Simulation summary

PBEsol predicts that tetragonal Fe3Co4Ge (space group P4/mmm) (pressurized to 8 GPa) (remark: without LO-TO splitting) has a top optical phonon of 326 cm-1.
PBEsol gives hexagonal Sc3GaO (space group P63/mmc) (remark: without LO-TO splitting) a top optical phonon of 609 cm-1.
PET-OMat-S+D3(BJ) (machine-learned potential) predicts that Li2YAlSeS3 (space group Pm) (remark: without LO-TO splitting) has a top optical phonon of 382 cm-1.
BEEF-vdW gives hexagonal zinc telluride (space group P6422) (remark: without LO-TO splitting) a top optical phonon of 170 cm-1. In the lab, ZnTe (zinc blende, F-43m) shows a highest zone-centre phonon of 177 cm⁻¹ (single crystal, 300 K, off-resonance Raman).
r2SCAN predicts that Sn6SiO8 (space group F-43m) (+3.38% shear strain between [110] and [001]) (remark: without LO-TO splitting) has a top optical phonon of 889 cm-1.
r2SCAN gives rhombohedral Ca2TlIO6 (space group R3) (remark: without LO-TO splitting) a top optical phonon of 689 cm-1.
HISS gives tetragonal BaSrCa2P2O (space group I4mm) (-1% strain applied along the [001] axis) (remark: without LO-TO splitting) a top optical phonon of 395 cm-1.
PBEsol gives rhombohedral LiAl2NbO6 (space group R3) (remark: without LO-TO splitting) a top optical phonon of 732 cm-1.
PBEsol predicts that monoclinic CuCdScS3 (space group Cm) (remark: without LO-TO splitting) has a top optical phonon of 373 cm-1.
PET-MAD-S 1.6 (machine-learned potential) predicts that tetragonal BaCdIn3 (space group I-4m2) ([100] axis strained by +2%, remaining dimensions unchanged) (remark: without LO-TO splitting) has a top optical phonon of 154 cm-1.
rVV10 gives Hf3SSe2Te3 (space group P3m1) (remark: without LO-TO splitting) a top optical phonon of 267 cm-1.
r2SCAN gives cubic Nb3Pd (space group Pm-3n) (remark: without LO-TO splitting) a top optical phonon of 246 cm-1.
GFN1-xTB (tight binding) gives rhombohedral ordered Ge0.375Si0.625 (space group R3m) (-1.6% strain applied along the [0001] axis) (remark: without LO-TO splitting) a top optical phonon of 443 cm-1.
r2SCAN predicts that tetragonal Fe4Ir (space group I4/m) (remark: without LO-TO splitting) has a top optical phonon of 300 cm-1.
PBEsol predicts that orthorhombic cobalt monosilicide (space group Pnma) (-0.5% strain applied along the [010] axis) (remark: without LO-TO splitting) has a top optical phonon of 467 cm-1. Measurements on unstrained CoSi (P213) find a highest zone-centre phonon of 420 cm⁻¹ (single crystal, infrared reflectivity).
optB86b-vdW predicts that MoSi2-type Zr2Pd (space group I4/mmm) (remark: without LO-TO splitting) has a top optical phonon of 228 cm-1.
r2SCAN predicts that monoclinic ordered BeZn0.5Cd0.5S2 (space group Pc) (at the lattice parameters of Be2ZnCdSe4) (remark: without LO-TO splitting) has a top optical phonon of 465 cm-1.
PET-MAD-S 1.6 (machine-learned potential) predicts that cinnabar-type CdTe (space group P3121) (remark: without LO-TO splitting) has a top optical phonon of 159 cm-1. In the lab, CdTe (F-43m) shows a highest zone-centre phonon of 141 cm⁻¹ (Raman scattering).
HSE06 predicts that Ag2InGaSe2Te2 (space group C2) (+3% biaxial strain in the (001) plane) (remark: without LO-TO splitting) has a top optical phonon of 211 cm-1.
r2SCAN predicts that KRbMg3GeP4 (space group P2) (+2.4% uniaxial strain along [001]) (remark: without LO-TO splitting) has a top optical phonon of 381 cm-1.
LDA predicts that zinc-blende cadmium sulfide (+1.6% strain applied along the [111] axis) (remark: without LO-TO splitting) has a top optical phonon of 244 cm-1. In experiments on CdS (F-43m), the highest zone-centre phonon is 246 cm⁻¹ (film, 4.1 nm, 100 K, in situ resonant Raman).
r2SCAN predicts that trigonal Ni2CuGa3 (space group P-3m1) (at the lattice parameters of Ni2CuAl3) (remark: without LO-TO splitting) has a top optical phonon of 231 cm-1.
MACE-MPA-0 (machine-learned potential) predicts that trigonal Ga3Al3P2Sb4 (space group P3m1) (remark: without LO-TO splitting) has a top optical phonon of 397 cm-1.
PET-OMAD-S+D3(BJ) (machine-learned potential) predicts that triclinic tungsten thiotetrachloride (space group P-1) (remark: without LO-TO splitting) has a top optical phonon of 554 cm-1.